compound & symmetry & system & method & remark & result & experiment \\
\hline
ZrTiO4 & Pmma & (100) surface, 3.9 Å film & PBEsol & - & electron affinity χ 4.23 eV & - \\
HfWC & P3m1 & - & SevenNet-l3i5 (machine-learned potential) & - & softest optical mode frequency at q = 0 (negative if unstable) 119.2 cm-1 & - \\
Hf2CO & R-3m, #166 & titanium substituting for hafnium, 1/14 substitution & PBEsol & - & lattice constant a 3.210 Å; lattice parameter c 15.82 Å; average distance from the dopant site to its 6 nearest neighbors 2.258 Å; lattice volume change on a per-atom basis -1.015 % & - \\
VN & P6_3mc, #186 & (11-20) surface plane, 4.5 Å slab & PBEsol & - & electron work function 3.85 eV & VN (Fm-3m): work function 2.75 eV (thermionic emission) \\
InPbTe2 & R-3m & (11-20) surface, 9.0 Å film & PET-OMAD-S (machine-learned potential) & - & surface energy per unit area 0.33 J/m2 & - \\
V2AlC MAX phase & - & silicon substituting for aluminum, 1/8 substitution & r²SCAN & - & lattice constant a 2.887 Å; lattice parameter c 13.00 Å; average distance from the dopant site to its 12 nearest neighbors 2.772 Å; lattice volume change on a per-atom basis -0.835 % & - \\
zinc-blende GaP & - & (110) surface plane, 13.5 Å slab & PBEsol & - & electron affinity χ 4.45 eV & electron affinity 3.45 eV (single crystal, (110) face, cleaved surface, approximate preliminary value, photoemission) \\
NbRuCoAl & P4mm, #99 & (110) surface plane, 6.5 Å slab & PBEsol & doubtful & average DOS within approximately ±0.2 eV of the Fermi level 0.540 states/eV per atom & - \\
Ga2AlAs3 & Imm2, #44 & neutral gallium vacancy, 30-atom supercell, referenced to the pure elements & LDA & doubtful: it includes the strain energy of another functional's geometry & defect formation energy 3.77 eV & - \\
GaAlSb2 & P-4m2, #115 & - & PBEsol & - & lattice constant a 4.348 Å; lattice parameter c 12.25 Å & - \\
InGaSb2 & P3m1, #156 & neutral antimony vacancy (site 1 of 6), calculated in a cell of 36 atoms & LDA & doubtful & net spin magnetization integrated over the cell 0.017 Bohr magnetons; max. atomic spin moment ms 0.001 Bohr magnetons & - \\
RuSeTe & Pmn2_1, #31 & (100) surface plane, 9.9 Å slab & PBE & - & surface energy per unit area 1.06 J/m2 & - \\
NbMoB4 & P6/mmm, #191 & tantalum substituting for niobium, 1/4 substitution & PBEsol & - & lattice constant a 3.076 Å; lattice parameter c 6.473 Å; average distance from the dopant site to its 12 nearest neighbors 2.411 Å; lattice volume change on a per-atom basis 0.001 % & - \\
BN & P-6m2 & - & r2SCAN+rVV10 & - & E_f -1.41 eV/atom & BN (phase not stated): formation enthalpy -254.4 kJ/mol (298 K) \\
W6Mo & C2/m, #12 & - & PBEsol & - & incompressibility 317 GPa & - \\
Hf3ZrTi2N6 & C2/m, #12 & (100) surface plane, 9.4 Å slab & PBEsol & - & surface energy per unit area 2.97 J/m2 & - \\
V & Im-3m & neutral C interstitial, 32-atom cell & PBE & - & average DOS within approximately ±0.4 eV of the Fermi level 1.406 states/eV per atom & - \\
L1₁-ordered PtCu & - & (10-10) surface plane, 5.5 Å slab & PBE & - & surface energy per unit area 1.76 J/m2 & - \\
1T-HfS2 & - & nanosheet, 3 monolayers & HSE06@PBE & - & VBM depth below vacuum 6.86 eV & - \\
SiGe3 & R3m, #160 & (11-20) surface plane, H-passivated thin film, t = 6.0 Å & HSE06@PBE & - & calculated energy gap 1.98 eV & - \\
HfNbC2 & R-3m, #166 & zirconium substituting for niobium, 1/7 substitution & AM05 & doubtful: it includes the strain energy of another functional's geometry & substitution energy E_sub -0.62 eV & - \\
CuGaSSe & Cc, #9 & - & PBEsol & - & incompressibility 78 GPa & - \\
LaY2BiSe4 & P4/mmm, #123 & - & PET-OMat-S (machine-learned potential) & - & cell volume per atom 26.5 A^3/atom & - \\
HfTi3N2 & Pmn2_1, #31 & carbon substituting for nitrogen (next to 2 Hf and 4 Ti), doped with 25% carbon & SCAN & - & average DOS within approximately ±0.4 eV of the Fermi level 0.505 states/eV per atom & - \\
black orthorhombic CsPbI3 & - & (010) surface plane, 4.9 Å slab & HSEsol & - & electron affinity χ 2.86 eV & - \\
HfTaC2 & P4/mmm & - & r2SCAN+rVV10 & doubtful: it includes the strain energy of another functional's geometry & E_f -0.98 eV/atom & - \\
InGaAl2N4 & I-4, #82 & (100) surface plane, 9.2 Å slab & PBE & - & VBM depth below vacuum 4.76 eV & - \\
Hg3S2Se & Cm, #8 & - & PET-MAD-S 1.6 (machine-learned potential) & - & cell volume per atom 27.3 A^3/atom & - \\
Tl2SnCl6 & I4/mmm, #139 & - & r2SCAN+rVV10 & - & cell volume per atom 26.7 A^3/atom & Tl2SnCl6 (Fm-3m): volume 27.53 Å³/atom (diffraction) \\
layered hexagonal AlN & - & (10-10) surface plane, 14.3 Å slab & WC & doubtful: it includes the strain energy of another functional's geometry & surface energy per unit area 2.03 J/m2 & - \\
MgCdZn2O4 & Pm, #6 & - & r2SCAN+D3(BJ) & doubtful: it includes the strain energy of another functional's geometry & E_f -1.80 eV/atom & - \\
Ti2HfCN2 & Imm2, #44 & (010) surface plane, 6.5 Å slab & PET-MAD-S 1.6 (machine-learned potential) & - & surface energy per unit area 1.68 J/m2 & - \\